Simulation summary

formula & symmetry & case & experiment & functional & remark & volume [Å³ per atom] \\
\hline
tetragonal Fe$_5$CoPd$_2$Ni$_2$ & P4/mmm & +1% biaxial strain parallel to (001) & - & HSE06 & doubtful: it relaxed to a cell whose proportions differ from the given one's by over 8% & 13.1 \\
rhombohedral Ag$_3$Cu$_2$NiSn$_2$ & R3m & at 4 gigapascals & - & r2SCAN & - & 15.7 \\
monoclinic ZrMoSn$_2$S$_8$ & C2/m & -2.4% [100] uniaxial strain & - & PBEsol & - & 22.1 \\
monoclinic Au$_5$Sn & C2/m & - & Au5Sn (R32): volume 17.88 Å³/atom (diffraction) & MACE-MPA-0 (machine-learned potential) & - & 19.1 \\
monoclinic CoPtIr$_2$Ge$_2$Si$_6$ & Pm & - & - & r²SCAN+SOC & - & 15.2 \\
tetragonal HfTe & P4/nmm & - & - & rVV10 & - & 25.9 \\
Ba2IrAl & R3m & - & - & MACE-MPA-0 (machine-learned potential) & - & 39.3 \\
trigonal ZrTi$_4$Se$_{10}$ & P$\bar{3}$m1 & - & - & HSE06+D3(BJ) & - & 20.9 \\
monoclinic C$_6$H$_6$F$_8$O$_6$ & C2/c & - & volume 11.06 Å³/atom (293 K, diffraction) & rVV10 & - & 10.2 \\
tetragonal LiSr$_2$CuO$_4$ & P4/mmm & - & - & B3PW91 & - & 13.2 \\
orthorhombic PdS$_2$ (palladium disulfide) & Pnnm & +1.2% biaxial strain parallel to (100) & unstrained PdS2 (Pbca): volume 18.99 Å³/atom (diffraction) & SevenNet-l3i5 (machine-learned potential) & - & 18.3 \\
tetragonal MgFeSn & P4/nmm & FM configuration & - & BLYP & - & 20.1 \\